Simulation summary

Formula, Space group, Case, Theory, Result, expt.
VTiCN, R3m, -2% uniaxial strain along [1-100], PET-OMat-S (machine-learned potential), cell volume per atom 9 Å³ per atom, -
HfZr2NbO8, P-4m2, -2% biaxial strain in the (110) plane, PBEsol, strain perpendicular to the (110) plane 0.984 %, -
ScInAlN3, Imm2, +2.4% uniaxial strain along [001], SCAN, "calculated direct gap Eg,dir 2.364 eV", -
WMoS2Se2, Pm, -, LDA, "calculated direct gap Eg,dir 1.376 eV", "WMoS2Se2 (alloy, P63/mmc): optical gap = 1.74 eV (nanostructure, UV-Vis absorbance)"